Simulation summary

orthorhombic TiNbMo₃Al in Amm2, no. 38 was studied in BEEF-vdW, where its volume per atom equals 16 A^3/atom.

ScNbO4 in C2/m was studied in hybrid DFT (HSE06), where its volume per atom equals 14 A^3/atom.

cubic Ta₃NbCo₄Ge₄ in P-43m, no. 215 (+0.5% uniaxial strain parallel to [110]) was studied in DFT-PBEsol, where its volume per atom equals 15 A^3/atom.

KBaHf2O6 in Fm-3m was studied in DFT-PBEsol, where its volume per atom equals 14 A^3/atom.

Experiment gives unstrained WB (I41/amd) a volume of 10.27 Å³/atom (diffraction). CrB-type tungsten monoboride (-0.5% uniaxial strain parallel to [001]) was studied in hybrid DFT (HSE06), where its volume per atom equals 10 A^3/atom.

In experiments on PbCl2 (Pnma), the volume is 25.91 Å³/atom (diffraction). monoclinic lead chloride (PbCl₂) in P2₁/m, no. 11 was studied in DFT-PBEsol, where its volume per atom equals 29 A^3/atom.

Within PET-OMat-S (machine-learned potential), tetragonal LiLaS₂ in I4₁/amd, no. 141 is found to have a volume per atom of 24 A^3/atom.

monoclinic SrSn₂S₃ in C2/m, no. 12 was studied in MACE-MPA-0 (machine-learned potential), where its volume per atom equals 26 A^3/atom.

Within hybrid DFT (HSE06), orthorhombic TiWPtAl₃ in Amm2, no. 38 (-2% uniaxial strain parallel to [010]) is found to have a volume per atom of 15 A^3/atom.

monoclinic La₃PS₂ in C2/m, no. 12 was studied in HSEsol, where its volume per atom equals 25 A^3/atom.

Cu2MgSiSe2Te2 in Fmm2 was studied in PBEsol+U, where its volume per atom equals 24 A^3/atom.

Within DFT-PBEsol, orthorhombic Ti₆Mn₃TlIn₂ in Cmmm, no. 65 (remark: doubtful: it relaxed to a cell whose proportions differ from the given one's by over 8%) is found to have a volume per atom of 16 A^3/atom.

orthorhombic Ti₄N₄At₃Br in Fmm2, no. 42 was studied in rVV10, where its volume per atom equals 22 A^3/atom.

cubic Cs₂CdSnCl₆ in Fm-3m, no. 225 was studied in WC, where its volume per atom equals 31 A^3/atom.

Within DFT (r2SCAN), CdZn6O7 in R3m is found to have a volume per atom of 12 A^3/atom.

Within hybrid DFT (HSE06), hexagonal RuZn₂Al₆ in P-62m, no. 189 is found to have a volume per atom of 15 A^3/atom.

Within BEEF-vdW, hexagonal YPd₃Al₂ in P6/mmm, no. 191 is found to have a volume per atom of 18 A^3/atom.

Within hybrid DFT (HSE06), rhombohedral Al₃B₂NP₄ in R3m, no. 160 is found to have a volume per atom of 15 A^3/atom.

Within DFT (r2SCAN), orthorhombic ordered AlP₀.₇₅Sb₀.₂₅ in Amm2, no. 38 (+1% uniaxial strain parallel to [100]) is found to have a volume per atom of 23 A^3/atom.

Within DFT (LDA), InGa3N2As2 in P3m1 is found to have a volume per atom of 17 A^3/atom.

Experiment gives TeO2 (P41212) a volume of 14.66 Å³/atom (diffraction). Within DFT-PBEsol, orthorhombic tellurium dioxide (TeO₂) in Ima2, no. 46 is found to have a volume per atom of 16 A^3/atom.

Within DFT (r2SCAN), orthorhombic ordered In₀.₂Ga₀.₈Sb in Imm2, no. 44 is found to have a volume per atom of 30 A^3/atom.

When ScSi2 (P6/mmm) is measured, the volume is 15.02 Å³/atom (diffraction). hexagonal scandium disilicide (ScSi₂) in P6/mmm, no. 191 was studied in DFT-PBEsol, where its volume per atom equals 16 A^3/atom.

Within HISS, monoclinic AuCdAlTe₃ in Cm, no. 8 is found to have a volume per atom of 31 A^3/atom.

Within DFT-PBEsol, tetragonal Mg₂ZrPt₃ in P4/mmm, no. 123 is found to have a volume per atom of 16 A^3/atom.

When ScNi2Sn (Fm-3m) is measured, the volume is 15.10 Å³/atom (diffraction). Within PET-OMat-S (machine-learned potential), Heusler ScNi₂Sn in Fm-3m, no. 225 is found to have a volume per atom of 15 A^3/atom.

Within DFT-PBEsol, tetragonal AgCuAl₂S₄ in I-42m, no. 121 is found to have a volume per atom of 19 A^3/atom.

NiInSn in I4/mmm was studied in vdW-DF3-opt1, where its volume per atom equals 19 A^3/atom.

Within DFT-PBEsol, rhombohedral Al₅P₂As₂Bi in R3m, no. 160 is found to have a volume per atom of 23 A^3/atom.

Within r2SCAN+D3(BJ), hexagonal ordered In₀.₂₅Al₀.₇₅Se in P6₃mc, no. 186 is found to have a volume per atom of 26 A^3/atom.

monoclinic V₃Zn₆Al₂Ga in C2/m, no. 12 (external pressure of 8 GPa) was studied in DFT-PBEsol, where its volume per atom equals 13 A^3/atom.

tetragonal Cs₂TiIBr₄Cl in I4mm, no. 107 was studied in PET-OMAD-S+D3(BJ) (machine-learned potential), where its volume per atom equals 31 A^3/atom.